Simulation summary

crystal  space group  functional  remark  low-frequency dielectric constant  experiment
olivine lithium magnesium phosphate  -  r2SCAN  -  7.1  static permittivity 6.4 (ceramic, sintered at 950 C for 2 h)
lithium iron phosphate (LiFePO4)  Pnma  r²SCAN+D3, with HSE06's ε∞  D3 may have made this false  8.4  -
double perovskite barium magnesium tungstate  -  r²SCANh  -  20.4  static permittivity 19 (complex perovskite, at microwave frequency)
tetragonal terbium phosphate  -  BLYP  -  9.5  static permittivity 8.5 (ceramic, microwave frequency)
cubic strontium chloride  -  BLYP  -  9.1  static permittivity 9.19 (298 K)
CsCl-type cesium bromide  -  r²SCAN+rVV10  -  6.4  static permittivity 6.5
wulfenite (lead molybdate)  I41/a  PBE0  -  40.1  static permittivity 40.6 (tetragonal, along c)
eulytine-type bismuth germanate  -  PBE+D3  -  17.0  static permittivity 16 (cubic, single crystal, unclamped)
parascandolaite (potassium magnesium fluoride)  -  HSE06  -  6.6  static permittivity 5.39 (single crystal, infrared reflectivity at room temperature)
rock-salt NaF  Fm-3m  r2SCAN  -  4.6  static permittivity 5.08 (298 K, at 5 kHz)
Yb-211 (BaCuO5Yb2)  -  B3LYP  -  19.5  static permittivity 7.9 (ceramic, microwave frequency)
lithium triniobate (LiNb3O8)  P21/c  r²SCAN+D4  -  33.8  static permittivity 34 (ceramic, at microwave frequency)
alpha-tin monosulfide  -  RPBE  -  17.7  static permittivity 32 (orthorhombic, distorted NaCl)
cubic scandium oxide  Ia-3  r²SCAN+rVV10  -  15.2  static permittivity 14 (bixbyite)
TbFeO3  Pnma  r²SCAN+D4, with HSE06's ε∞  -  27.7  static permittivity 20.5 (orthorhombic perovskite, single crystal, along a, 300 K, infrared reflectivity fit)
tetragonal spinel lithium zinc niobate  -  r2SCAN  -  16.2  static permittivity 15.6 (powder, microwave dielectric measurement)